Calculated properties

RbAg₃Br₄ [Pm3̄m, no. 221] was studied in GGA-PBE, where its average volume per atom equals 29.1 Å³ per atom.

Within GGA-PBEsol, TiWAlC [P6̄m2, no. 187] is found to have an average volume per atom of 13.2 Å³ per atom.

Within PET-MAD-S 1.6 (machine-learned potential), AlB₂N₂P [I4̄m2, no. 119] is found to have an average volume per atom of 9.4 Å³ per atom.

Within GGA-PBEsol, rock salt calcium monoselenide ((001)-plane biaxial strain: -1%) is found to have an average volume per atom of 24.8 Å³ per atom.

zinc blende ZnS [F4̄3m, no. 216] ((001)-plane biaxial strain: -3%) was studied in optB88-vdW, where its average volume per atom equals 19.5 Å³ per atom. In the lab, unstrained ZnS (F-43m) shows a volume of 20.51 Å³/atom (diffraction).

Nb₂CP MAX phase was studied in MACE-MPA-0 (machine-learned potential), where its average volume per atom equals 13.7 Å³ per atom.

Na₃LiH₄ [Pm3̄m, no. 221] was studied in MS2, where its average volume per atom equals 12.3 Å³ per atom.

Within GGA-PBEsol, ZB indium monophosphide ((001)-plane biaxial strain: +1.5%) is found to have an average volume per atom of 25.7 Å³ per atom. When unstrained InP (F-43m) is measured, the volume is 25.03 Å³/atom (diffraction).

Within GGA-PBEsol, Ga₂AlNAs₂ [I4̄m2, no. 119] ((001)-plane biaxial strain: -1%) is found to have an average volume per atom of 18.2 Å³ per atom.

Within GGA-PBEsol, LiZnGe [P6₃mc, no. 186] is found to have an average volume per atom of 15.8 Å³ per atom. When LiZnGe (P-6m2) is measured, the volume is 16.49 Å³/atom (diffraction).

Within GGA-PBEsol, rhombohedral lanthanum aluminium oxide [R3̄c, no. 167] (pressurized to 2 GPa) is found to have an average volume per atom of 10.7 Å³ per atom. Experimentally, LaAlO3 (R-3c) at ambient pressure has a volume of 10.85 Å³/atom (diffraction).

Within revPBE+D3(BJ), GaAlN2 [P4/mmm] (-1.5% uniaxial strain along [110]) is found to have an average volume per atom of 8.7 Å³ per atom.

Within PBE+D3(BJ), sphalerite zinc monoselenide is found to have an average volume per atom of 22.6 Å³ per atom. Measurements on it find a volume of 22.55 Å³/atom (diffraction).

Within GGA-PBEsol, sphalerite zinc telluride (pressurized to 3 GPa) is found to have an average volume per atom of 26.5 Å³ per atom. When ZnTe (F-43m) at ambient pressure is measured, the volume is 28.22 Å³/atom (diffraction).

SnSi₅ [I4̄m2, no. 119] ((001)-plane biaxial strain: +3%) was studied in r²SCAN, where its average volume per atom equals 23.1 Å³ per atom.

B1 lanthanum monophosphide (pressurized to 8 GPa) was studied in DFT-LDA, where its average volume per atom equals 24.1 Å³ per atom. In experiments on LaP (Fm-3m) at ambient pressure, the volume is 27.18 Å³/atom (diffraction).